DFT results

Fe4PtPd (F-43m), parallel spin alignment by r2SCAN (remark: doubtful) => electron spin polarization in an energy window around EF -51.16 %
PtCuZn4 (C2/m) by r²SCAN+SOC => volume per atom 13.5 Å³/atom
FeRh3Al2 (P4/mmm), -1.6% biaxial strain in the (001) plane by LDA => volume per atom 12.7 Å³/atom
SrZrTeO6 (P312), 3 GPa by DD-r²SCANH => E_onset (α = 10 μm⁻¹) 7.127 eV, reflectance (589 nm) 7.594 %, n(589 nm) 1.761, extinction coefficient at 589 nm 0.000, n(193 nm) 2.047, extinction coefficient at 193 nm 0.007
C2H7N3O2 (P-1), +2.4% isotropic strain within the (010) plane by rVV10 => ΔE vs. the undeformed cell 0.785 meV/atom, ⟨σ∥⟩ (tension positive) 0.578 GPa
weberite-type La3NbO7 (Pnma), under biaxial strain of +2.4% in the (100) plane, other dimensions fixed by r²SCAN+SOC (remark: doubtful) => effective mass of electrons 1.52 m_0
Mo4ReS9Te (Cm), -2.4% isotropic strain within the (001) plane by HSE06+D3(BJ) => D(E) averaged from about 0.4 eV below to about 0.4 eV above EF 0.288 states/eV per atom, electron spin polarization in an energy window around EF 20.22 %, largest single-site spin moment (m_max) 0.543 Bohr magnetons
Pd2AlPb3 (Fmm2) by PBEsol => Debye temperature ΘD from the average sound velocity 188.2 K
Nb3Hf3GeSi2 (P-62m), on the lattice of Zr3Hf3GeSi2 by r2SCAN => average nearest-neighbour interatomic distance 2.769 Å, average distance from the Nb site to its 11 nearest neighbors 3.070 Å
Sn13C (I-4m2), 2 GPa by r2SCAN => volume per atom 31.0 Å³/atom
NbCr3Al2C2 (P3m1), -1% isotropic strain within the (0001) plane by PBEsol+SOC => theoretical bandgap energy 0.00 eV
AgZnIn2 (R-3m), +2.4% biaxial strain in the (0001) plane, other dimensions held by HSE06 => theoretical bandgap energy 0.00 eV
Sn6Si3C (I-4m2) by PET-OMat-S (machine-learned potential) => C44 31.53 GPa, VRH Poisson's ratio 0.329, hardness (Vickers, empirical estimate) 3.170 GPa, speed of sound (longitudinal, polycrystalline) 4.053 km/s, aggregate shear-wave velocity VS 2.047 km/s, Debye temperature ΘD from the average sound velocity 228.3 K
Rb2SBr4 (I4/mmm) by PBEsol+D3 => hole effective mass (harmonic mean over directions) 4.707 m_0
Tl2RuCl2Br4 (C2/m), under biaxial strain of -2.25% in the (010) plane, other dimensions fixed by HSE06 => magnetic moment 0.22 μB per atom
Co6Al (R-3), 6 GPa by MS0 => D(E) averaged from about 0.2 eV below to about 0.2 eV above EF 0.766 states/eV per atom, electron spin polarization in an energy window around EF -59.55 %, largest single-site spin moment (m_max) 1.805 Bohr magnetons
InSb4Te7 (P-3m1), +1.6% biaxial strain in the (0001) plane, other dimensions held by rev-vdW-DF2 => theoretical bandgap energy 0.00 eV
Hf2TaNbCr8 (P-4m2) by PBEsol => D(E) averaged from about 0.4 eV below to about 0.4 eV above EF 0.755 states/eV per atom, G_Hill 85.73 GPa, modulus of elasticity (Hill average) 228.8 GPa, C11 346.4 GPa, C12 165.0 GPa, C13 177.5 GPa
CrB-type YGe by r2SCAN => D(E) averaged from about 0.2 eV below to about 0.2 eV above EF 0.464 states/eV per atom, average band velocity magnitude at EF 5.108 10⁵ m/s, G_Hill 58.14 GPa, modulus of elasticity (Hill average) 141.8 GPa, VRH Poisson's ratio 0.220, speed of sound (longitudinal, polycrystalline) 5.238 km/s
RuPd3Ir2Si3 (Amm2) by r2SCAN => calculated density 11.65 g/cm^3, average nearest-neighbour interatomic distance 2.406 Å, length of lattice vector a 3.719 Å, lattice parameter b 10.94 Å, c 6.228 Å, average distance from the Ir site to its 12 nearest neighbors 2.727 Å
NbWGe2Si2 (C2/m), 5 GPa by PET-OMAD-S (machine-learned potential) => volume per atom 14.2 Å³/atom
ZrB12 (Fm-3m), +1.2% biaxial strain in the (111) plane by OFR2 => volume per atom 8.0 Å³/atom; vs measured: unstrained ZrB12 (Fm-3m): volume 7.81 Å³/atom (140 K, diffraction)
EuMg5 (C2/m) by PBEsol => magnetic moment 1.22 μB per atom
C12H4F4Br2O2 (P-1) by r²SCAN+D3(BJ) => hole effective mass (harmonic mean over directions) 2.401 m_0, G_Hill 4.04 GPa, modulus of elasticity (Hill average) 10.75 GPa, VRH Poisson's ratio 0.330